DFT results

[SevenNet-0 (machine-learned potential)] Mg3CdZn4O8 (space group Pm): volume = 12.8 Å³ per atom
[RPBE] InAlSb2 (space group R3m), -1% uniaxial strain along [0001]: computed smallest direct gap = 0.365 eV
[revPBE] ordered In0.5Ga0.5Se, nanosheet, uniaxial strain ε_xx = +2%, x ∥ shortest lattice vector (remark: doubtful): ionization energy = 5.82 eV
[DFT (LDA)] L11 PdPt (space group R-3m): density of states within about 0.2 eV of the Fermi level = 1.787 states/eV per atom, mean Fermi velocity = 3.595 10⁵ m/s
[PW91] Al6 Ta1 Ti1 (space group Cmmm), ε_biax = -1.5% in the (001) plane: density of states within about 0.2 eV of the Fermi level = 0.290 states/eV per atom
[DFT (LDA)] CoNiAl2 (space group P4/mmm): density = 6.363 g/cm³, mean distance to the nearest neighbour = 2.436 Å, lattice constant a = 2.802 Å, lattice constant c = 5.703 Å, mean distance from the Al site to its 14 nearest neighbours = 2.603 Å
[PET-OMAD-S (machine-learned potential)] Ag5 Cl2 P1 S4 (space group Amm2), +3% [001] uniaxial strain: volume = 20.7 Å³ per atom; vs observed: unstrained Ag5 Cl2 P1 S4 (Amm2): volume 21.53 Å³/atom (diffraction)
[PET-OMAD-S (machine-learned potential)] Al1 Ga1 In4 N6 (space group Cm), +2% [001] uniaxial strain: volume = 14.0 Å³ per atom
[DFT-r2SCAN] Au2 Ti1 (space group I4/mmm): lowest optical phonon at the zone centre (negative if imaginary) = 116.0 cm⁻¹
[DFT-PBEsol] Co5 Fe6 Mn1 (space group Pmmm): formation energy = 0.01 eV per atom
[PET-OMAD-S (machine-learned potential)] Cl9 K3 Sb2 (space group P321): formation energy = -1.39 eV per atom
[rev-vdW-DF2] Re1 S4 Sn1 (space group P2/m): formation energy = -0.40 eV per atom